According to DFT-LDA, Pt3PdTe4 [Cm] (ε_biax = -1% in the (010) plane) has a density of states within about 0.2 eV of the Fermi energy of 0.513 states/eV per atom, a strain energy of 1.414 meV/atom and a half-trace of the in-plane stress tensor (compression negative) of -1.090 GPa.

According to DFT (PBE), Ga3Ni12Nb [P4/mmm] has a lattice parameter a of 3.617 Å and a cell length c of 14.26 Å.

According to r2SCAN meta-GGA, NbTaCN [P3m1] (+1.2% [0001] uniaxial strain) has a mean ε_trans of -0.180 %.

According to PBE+D3(BJ), BiSb3Se3Te3 [R3m] (-1.6% [100] uniaxial strain) has a mean atomic volume of 29.1 Å³ per atom.

As measured, LaB6 (Pm-3m) has a volume of 10.26 Å³/atom (diffraction). According to optB88-vdW, LaB6 [Pm-3m] has a mean atomic volume of 10.3 Å³ per atom.

According to SevenNet-0 (machine-learned potential), MgCd2ZnO4 [R3m] has a B0 of 102 GPa.

At the r²SCAN+rVV10 level, Sb2Te3 [R-3m] (ε_biax = +1.5% in the (0001) plane) shows a minimum optical phonon frequency ω_min at the Γ point (imaginary modes negative) of 47.36 cm⁻¹.

Experiment gives Si0.5Ge0.5 (alloy, amorphous) an optical gap of 1.43 eV (film, hydrogenated a-Si,Ge:H, about 50 at.% Ge, magnetron sputtered, Tauc plot). At the DFT-LDA level, SiGe [Cm] shows a theoretical Eg of 0.00 eV.

At the PBE+D3(BJ) level, GaIn3P4 [P-43m] (-3% [110] uniaxial strain) shows a mean atomic volume of 23.8 Å³ per atom.

At the PET-OMat-S (machine-learned potential) level, Al3SbAs2 [I-4m2] (remark: without LO-TO splitting) shows an ω_max(Γ) of 360 cm⁻¹.

In the lab, unstrained MgO (periclase, cubic, Fm-3m) shows a density of 3.6 g/cm³. According to DFT (PBEsol), wurtzite MgO [P63mc] (-0.8% uniaxial strain along [1-100]) has a lattice parameter a of 3.282 Å, a cell length c of 5.045 Å, a calculated density of 2.831 g/cm^3, an average nearest-neighbor distance ⟨dNN⟩ of 1.972 Å, a shortest O nearest-neighbour distance of 1.972 Å and a longest O–X distance (X = first-shell neighbor) of 1.991 Å.

At the DFT (PBE) level, MnSc2Ba2O6 [I4/mmm] (remark: doubtful) shows a density of states within about 0.4 eV of the Fermi energy of 0.209 states/eV per atom and a spin polarization near EF of -45.08 %.

At the r²SCAN+D4 level, Cd5S4Se [R3m] shows a theoretical min. direct gap of 1.206 eV.

According to MACE-MPA-0 (machine-learned potential), Ni4Dy3YSb4 [P-43m] (12 GPa) has a mean atomic volume of 19.5 Å³ per atom.

According to DFT (PBEsol), TaReSSe3 [P3m1] has a net spin moment of 0.02 μ_B/atom.

At the r2SCAN meta-GGA level, SnV5N6 [C2/m] shows a density of states within about 0.4 eV of the Fermi energy of 0.650 states/eV per atom.

At the PET-OMat-S (machine-learned potential) level, NiCoB [Fmmm] shows a formation energy per atom of -0.26 eV per atom.

At the MACE-MPA-0 (machine-learned potential) level, Cr2O3 [R-3c] (-0.75% uniaxial strain along [0001]) shows a strain energy of 0.389 meV/atom and a longitudinal stress in uniaxial tension (+) or compression (−) of -1.637 GPa.

According to HSE06@PBE, an isolated sheet of ZrSSe has a theoretical min. direct gap of 2.353 eV.

At the DFT (PBEsol) level, Zn3CdS3Se [Pm] (ε_biax = +1.5% in the (001) plane) shows an ε(0) of 9.7.

According to PET-OMat-S (machine-learned potential), Ti4GeSi7 [C2] (+1.2% [001] uniaxial strain) has a strain energy of 2.160 meV/atom and a longitudinal stress in uniaxial tension (+) or compression (−) of 3.830 GPa.

At the r2SCAN meta-GGA level, Al2GaInO6 [R3] (-1% [0001] uniaxial strain) shows a lattice parameter a of 5.031 Å, a cell length c of 13.28 Å, a calculated density of 5.725 g/cm^3, an average nearest-neighbor distance ⟨dNN⟩ of 1.915 Å, a shortest O nearest-neighbour distance of 1.882 Å and a longest O–X distance (X = first-shell neighbor) of 2.264 Å.

In the lab, ZrO2 (cubic fluorite, Fm-3m) at ambient pressure shows a band gap of 5.8 eV (indirect). At the PBE0 level, cubic ZrO2 [Fm-3m] (at 6 GPa) shows a theoretical Eg of 5.82 eV.

According to SevenNet-0 (machine-learned potential), In5AlSb6 [Cm] (remark: without LO-TO splitting) has an ω_max(Γ) of 270 cm⁻¹.